Computed values

BEEF-vdW predicts that bcc potassium has an isotropic shear modulus of 1.13 GPa, an isotropic Young's modulus of 3.09 GPa, an isotropic Poisson's ratio of 0.366, an elastic constant C11 of 4.2 GPa, an elastic constant C12 of 3.7 GPa and an elastic constant C13 of 3.7 GPa. As measured, K (Im-3m) has a shear modulus of 1.3 GPa (bcc), a Young's modulus of 3.6 GPa (bcc), a Poisson's ratio of 0.35 (bcc, 298 K, annealed), a C11 of 3.7 GPa (300 K) and a C12 of 3.14 GPa (cubic, single crystal, 295 K). LDA predicts that wurtzite cadmium sulfide (P63mc) has an isotropic shear modulus of 18.3 GPa, an isotropic Young's modulus of 50.5 GPa, an isotropic Poisson's ratio of 0.376, an elastic constant C11 of 93.6 GPa, an elastic constant C12 of 58.2 GPa and an elastic constant C13 of 50.6 GPa. As measured, CdS (P63mc) has a shear modulus of 15 GPa (hexagonal, 293 K, polycrystal average from single-crystal data), a Young's modulus of 45 GPa, a Poisson's ratio of 0.38, a C11 of 90.7 GPa, a C12 of 53.2 GPa (hexagonal, single crystal, constant electric field) and a C13 of 47.9 GPa. revPBE+D3 gives mullite-type PbAlO(BO3) an isotropic shear modulus of 50.2 GPa, an isotropic Young's modulus of 126 GPa, an isotropic Poisson's ratio of 0.256, an elastic constant C11 of 88.6 GPa, an elastic constant C12 of 36.0 GPa and an elastic constant C13 of 88.1 GPa. PBEsol gives Bi2ZnB2O7 (bismuth zinc oxyborate) (Pba2) an isotropic shear modulus of 47.2 GPa, an isotropic Young's modulus of 123 GPa, an isotropic Poisson's ratio of 0.300, an elastic constant C11 of 170 GPa, an elastic constant C12 of 66.8 GPa and an elastic constant C13 of 68.7 GPa. PBE+D3 gives Al1 C3 Nb4 (P63/mmc) an isotropic shear modulus of 157 GPa, an isotropic Young's modulus of 385 GPa, an isotropic Poisson's ratio of 0.222, an elastic constant C11 of 447 GPa, an elastic constant C12 of 131 GPa and an elastic constant C13 of 140 GPa. Experiment gives it a shear modulus of 127 GPa, a Young's modulus of 306 GPa and a Poisson's ratio of 0.2 (413 MAX phase). MS2 gives hexagonal close-packed lutetium an isotropic shear modulus of 34.9 GPa, an isotropic Young's modulus of 85.5 GPa, an isotropic Poisson's ratio of 0.226, an elastic constant C11 of 100 GPa, an elastic constant C12 of 33.0 GPa and an elastic constant C13 of 24.7 GPa. As measured, it has a shear modulus of 27.2 GPa (single crystal, Hill average of measured single-crystal constants), a Young's modulus of 68.6 GPa (hcp, 300 K), a Poisson's ratio of 0.261 (polycrystal, 295 K), a C11 of 86.23 GPa (hcp, single crystal, 300 K, adiabatic), a C12 of 32 GPa (hcp, single crystal, 300 K) and a C13 of 28 GPa (single crystal). PBE0 predicts that ScF3 (Pm-3m) has an isotropic shear modulus of 43.8 GPa, an isotropic Young's modulus of 114 GPa, an isotropic Poisson's ratio of 0.305, an elastic constant C11 of 254 GPa, an elastic constant C12 of 19.6 GPa and an elastic constant C13 of 19.6 GPa. B3LYP predicts that dwornikite (NiSO4·H2O) has an isotropic shear modulus of 34.5 GPa, an isotropic Young's modulus of 87.2 GPa, an isotropic Poisson's ratio of 0.263, an elastic constant C11 of 148 GPa, an elastic constant C12 of 64.6 GPa and an elastic constant C13 of 34.1 GPa. rVV10 predicts that Ti2AlC MAX phase (P63/mmc) has an isotropic shear modulus of 113 GPa, an isotropic Young's modulus of 267 GPa, an isotropic Poisson's ratio of 0.177, an elastic constant C11 of 298 GPa, an elastic constant C12 of 61.6 GPa and an elastic constant C13 of 62.0 GPa. Experiment gives Ti2AlC (P63/mmc) a shear modulus of 118 GPa, a Young's modulus of 277 GPa (MAX phase) and a Poisson's ratio of 0.19 (polycrystal, ultrasonic speeds of sound). PBE predicts that monoclinic Cu6Sn5 has an isotropic shear modulus of 35.0 GPa, an isotropic Young's modulus of 91.7 GPa, an isotropic Poisson's ratio of 0.310, an elastic constant C11 of 135 GPa, an elastic constant C12 of 56.2 GPa and an elastic constant C13 of 53.3 GPa. When it is measured, the shear modulus is 32.68 GPa (293 K, from Young's modulus and Poisson's ratio measured in compression), the Young's modulus is 94.4 GPa (ultrasonic pulse-echo) and the Poisson's ratio is 0.31 (ultrasonic pulse-echo). LAK predicts that RhAs3 (Im-3) has an isotropic shear modulus of 75.5 GPa, an isotropic Young's modulus of 183 GPa, an isotropic Poisson's ratio of 0.214, an elastic constant C11 of 210 GPa, an elastic constant C12 of 54.8 GPa and an elastic constant C13 of 54.8 GPa. MS2 predicts that Cu (copper) has an isotropic shear modulus of 61.4 GPa, an isotropic Young's modulus of 164 GPa, an isotropic Poisson's ratio of 0.337, an elastic constant C11 of 210 GPa, an elastic constant C12 of 147 GPa and an elastic constant C13 of 147 GPa. Measurements on it find a shear modulus of 48 GPa (polycrystal, 293 K), a Young's modulus of 123 GPa (approximate), a Poisson's ratio of 0.34 (polycrystal, 295 K), a C11 of 176.2 GPa (0 K, adiabatic) and a C12 of 121 GPa (fcc, single crystal).